Computed values

hexagonal Be (space group P6₃/mmc) by AM05 (remark: without LO-TO splitting) => highest phonon wavenumber at q = 0 (without LO–TO splitting) 711 1/cm
trigonal Li₂ZrF₆ (space group P3̄1m) by SCAN (remark: without LO-TO splitting) => highest phonon wavenumber at q = 0 (without LO–TO splitting) 583 1/cm
spinel CdCr₂O₄ by vdW-DF2 (remark: without LO-TO splitting) => highest phonon wavenumber at q = 0 (without LO–TO splitting) 628 1/cm [observed: highest zone-centre phonon 647 cm⁻¹ (cubic spinel, single crystal, 290 K, Raman scattering)]
B2 TlBr by optB88-vdW (remark: without LO-TO splitting) => highest phonon wavenumber at q = 0 (without LO–TO splitting) 41 1/cm [observed: zone-centre TO phonon 43 cm⁻¹ (table mostly at 300 K)]
rutile MnF₂ by r2SCAN+U (remark: without LO-TO splitting) => highest phonon wavenumber at q = 0 (without LO–TO splitting) 475 1/cm [observed: highest zone-centre phonon 480.5 cm⁻¹ (rutile, antiferromagnetic, 5 K, Raman scattering)]
zinc blende ZnS (space group F4̄3m) by BLYP (remark: without LO-TO splitting) => highest phonon wavenumber at q = 0 (without LO–TO splitting) 241 1/cm [observed: highest zone-centre phonon 277 cm⁻¹ (Raman scattering at room temperature)]
monoclinic KPb₂Cl₅ (space group P2₁/c) by PET-OMAD, harmonic, on a structure that the potential relaxed and DFT didn't (remark: it relaxed far from the starting structure; without LO-TO splitting) => highest phonon wavenumber at q = 0 (without LO–TO splitting) 207 1/cm
cubic Mg₂Si (space group Fm3̄m) by GGA-PBEsol (remark: without LO-TO splitting) => highest phonon wavenumber at q = 0 (without LO–TO splitting) 280 1/cm [observed: highest zone-centre phonon 266.9 cm⁻¹ (300 K, infrared-active TO mode)]
rhombohedral Sb2Te3 (space group R-3m) by B3LYP (remark: it relaxed far from the starting structure; without LO-TO splitting) => highest phonon wavenumber at q = 0 (without LO–TO splitting) 169 1/cm [observed: highest zone-centre phonon 165 cm⁻¹ (rhombohedral, Raman spectroscopy)]
cubic CoSb₃ (space group Im3̄) by vdW-DF-cx (remark: without LO-TO splitting) => highest phonon wavenumber at q = 0 (without LO–TO splitting) 272 1/cm [observed: highest zone-centre phonon 275 cm⁻¹ (skutterudite, highest infrared-active F_u mode, far-infrared spectroscopy)]
PtSe2 (space group P-3m1) by r2SCAN-L (remark: without LO-TO splitting) => highest phonon wavenumber at q = 0 (without LO–TO splitting) 222 1/cm
monoclinic FePS₃ (space group C2/m) by rVV10 (remark: without LO-TO splitting) => highest phonon wavenumber at q = 0 (without LO–TO splitting) 533 1/cm [observed: highest zone-centre phonon 580 cm⁻¹ (at room temperature, by Raman scattering, on a single crystal)]
spinel LiTi₂O₄ (space group Fd3̄m) by PET-OMat, harmonic, on a structure that the potential relaxed and DFT didn't (remark: without LO-TO splitting) => highest phonon wavenumber at q = 0 (without LO–TO splitting) 602 1/cm [observed: LiTi2O4 (Fd-3m): highest zone-centre phonon 625.4 cm⁻¹ (film, 294 K, polarised Raman scattering)]
YAG (Y₃Al₅O₁₂) by revTPSS (remark: without LO-TO splitting) => highest phonon wavenumber at q = 0 (without LO–TO splitting) 844 1/cm [observed: highest zone-centre phonon 857 cm⁻¹ (garnet, powder, 300 K, Raman spectroscopy)]
rock salt BaSe (space group Fm3̄m) by optB88-vdW (remark: without LO-TO splitting) => highest phonon wavenumber at q = 0 (without LO–TO splitting) 108 1/cm [observed: highest zone-centre phonon 100 cm⁻¹ (infrared reflection TO mode)]
cubic NaI (space group Fm3̄m) by BEEF-vdW (remark: without LO-TO splitting) => highest phonon wavenumber at q = 0 (without LO–TO splitting) 110 1/cm [observed: NaI (Fm-3m): highest zone-centre phonon 115 cm⁻¹ (film, far-infrared transmission)]
hcp Mg (space group P63/mmc) by PBEsol, harmonic, on the crystal relaxed again in that (remark: without LO-TO splitting) => highest phonon wavenumber at q = 0 (without LO–TO splitting) 252 1/cm [observed: highest zone-centre phonon 7.23 THz, or 241 cm⁻¹ (hcp, 290 K, Γ3+ mode, from force-constant fit to measured phonon data)]
Ruddlesden-Popper Sr2TiO4 (space group I4/mmm) by r2SCAN0 (remark: without LO-TO splitting) => highest phonon wavenumber at q = 0 (without LO–TO splitting) 591 1/cm [observed: highest zone-centre phonon 578 cm⁻¹ (powder, Raman)]
rock-salt CrN (space group Fm-3m) by optB86b-vdW (remark: without LO-TO splitting) => highest phonon wavenumber at q = 0 (without LO–TO splitting) 545 1/cm [observed: CrN (Fm-3m): highest zone-centre phonon 403 cm⁻¹ (film, 300 K, far-infrared ellipsometry)]
cubic Cu₃N (space group Pm3̄m) by HSE (remark: without LO-TO splitting) => highest phonon wavenumber at q = 0 (without LO–TO splitting) 660 1/cm [observed: Cu3N (cubic anti-ReO3, Pm-3m): highest zone-centre phonon 629.1 cm⁻¹ (film, FTIR reflectivity and transmissivity)]
pyrophanite (MnTiO3) (space group R-3) by LDA (remark: without LO-TO splitting) => highest phonon wavenumber at q = 0 (without LO–TO splitting) 627 1/cm [observed: highest zone-centre phonon 684 cm⁻¹ (ilmenite, ceramic, 300 K, Raman spectroscopy)]
tetragonal Cu₂ZnSnSe₄ (space group I4̄2m) by GGA-PBEsol (remark: without LO-TO splitting) => highest phonon wavenumber at q = 0 (without LO–TO splitting) 223 1/cm [observed: Cu2ZnSnSe4 (I-4): highest zone-centre phonon 236 cm⁻¹ (powder, Raman)]
spinel ZnCo₂O₄ by optB86b-vdW (remark: without LO-TO splitting) => highest phonon wavenumber at q = 0 (without LO–TO splitting) 695 1/cm [observed: ZnCo2O4 (spinel, Fd-3m): highest zone-centre phonon 686.31 cm⁻¹ (A1g, highest Raman mode, cation-disordered electrodeposited film, Raman spectroscopy)]
chalcopyrite AgGaTe₂ by HSE06+D3 (remark: without LO-TO splitting) => highest phonon wavenumber at q = 0 (without LO–TO splitting) 218 1/cm